Simulation summary

Sr<sub>3</sub>P<sub>6</sub>O<sub>6</sub>N<sub>8</sub> in #147 | r2SCAN | volume: 12 Å³ per atom [lab value: volume 12.08 Å³/atom (293 K, diffraction)]
Li<sub>3</sub>Cu<sub>2</sub>Ge<sub>2</sub> in #166 | r2SCAN | volume: 13 Å³ per atom
RhY₄TeSe₂ in P2/m, #10 | r²SCAN+rVV10 | volume: 25 Å³ per atom
MgAgAu2Zn2 in P-3m1 | r2SCAN | volume: 16 Å³ per atom
ZrCl<sub>3</sub> in #12 | r²SCAN+rVV10 | volume: 25 Å³ per atom
Sr<sub>3</sub>Pt<sub>2</sub>Au<sub>2</sub>Ge<sub>4</sub> in #71 | r2SCAN | volume: 23 Å³ per atom
La2NiRh3Ge4 in P-4m2 | r2SCAN | volume: 18 Å³ per atom
Sr3Ir2Sn4 in C2/m | r2SCAN | volume: 27 Å³ per atom
RbFeHfTe<sub>3</sub> in #2 | r²SCAN+rVV10 | volume: 31 Å³ per atom
BaPbP<sub>2</sub>O<sub>7</sub> in #62 | r2SCAN | volume: 16 Å³ per atom
Ta<sub>5</sub>Se<sub>8</sub> in #12 | r2SCAN | volume: 21 Å³ per atom
C<sub>15</sub>H<sub>14</sub>FNO<sub>2</sub> in #5 | r²SCAN+rVV10 | volume: 9 Å³ per atom
LaMg<sub>4</sub>Ge<sub>2</sub> in #136 | r2SCAN | volume: 22 Å³ per atom
C<sub>10</sub>H<sub>9</sub>N<sub>3</sub>O<sub>2</sub> in #4 | r²SCAN+rVV10 | volume: 9 Å³ per atom [lab value: volume 9.95 Å³/atom (298 K, diffraction)]
Pt2NiSi in Fmmm | r2SCAN | volume: 13 Å³ per atom
Ba<sub>3</sub>Au in #63 | r²SCAN+rVV10 | volume: 46 Å³ per atom
TiAu<sub>3</sub> in #59 | r2SCAN | volume: 17 Å³ per atom
TaNb<sub>14</sub>Pd in #65 | r2SCAN | volume: 18 Å³ per atom
Ba<sub>2</sub>Au<sub>3</sub>Zn<sub>4</sub>Ga in #115 | r2SCAN | volume: 23 Å³ per atom
Sc<sub>6</sub>GaAl in #200 | r2SCAN | volume: 21 Å³ per atom
CsK<sub>2</sub>(O<sub>2</sub>)<sub>3</sub> in #191 | r2SCAN | volume: 19 Å³ per atom
NH<sub>4</sub>Sb<sub>4</sub>F<sub>13</sub> in #82 | r2SCAN | volume: 13 Å³ per atom
Pd<sub>8</sub>CuAu<sub>3</sub> in #1 | r2SCAN | volume: 15 Å³ per atom
KTlUBr6 in P-31c | r²SCAN+U | volume: 41 Å³ per atom